trigonal Sr2H3I [P-3m1], +2% strain applied along the [1-100] axis
functional: r²SCAN
hole mass (harmonic mean over directions): 0.378 m_e

L10 PtFe, ε_biax = -4.5% in the (110) plane
functional: PBEsol
remark: not the ground state
net magnetic moment: 0.00 μB/atom
measured: unstrained PtFe (P4/mmm): net moment 1.7 μB/atom

rhombohedral InAl3O6 [R3], ε_biax = -2% in the (0001) plane
functional: PBEsol
lowest optical phonon at the zone centre (negative if imaginary): 182.2 cm⁻¹
mean electronic relative permittivity: 3.642
long-wavelength refractive index (mean over directions): 1.908
birefringence (extraordinary less ordinary index): -0.010

orthorhombic barium nitridoborate [P212121]
functional: PBE
remark: doubtful
hole mass (harmonic mean over directions): 3.973 m_e

trigonal InGaAlSb3 [P3m1]
functional: MACE-MPA-0+D3(BJ) (machine-learned potential)
bulk modulus: 52 GPa

TiIr3O8 [Cmmm], -1% uniaxial strain along [001]
functional: PBEsol
lattice constant a: 6.413 Å
lattice constant b: 6.445 Å
lattice constant c: 6.147 Å
density: 9.837 g/cm³
mean distance to the nearest neighbour: 1.957 Å
shortest distance from Ti to its first shell of neighbours: 1.952 Å

Li2ClBr [P3m1], +2% biaxial strain in the (0001) plane
functional: PBEsol
remark: without LO-TO splitting
highest zone-center phonon frequency: 351 cm-1

orthorhombic Ni2GeSi [Pmn21], ε_biax = +3% in the (001) plane
functional: PBE
longest distance from Ge to its first shell of neighbours: 2.875 Å
strain normal to the (001) plane: -3.342 %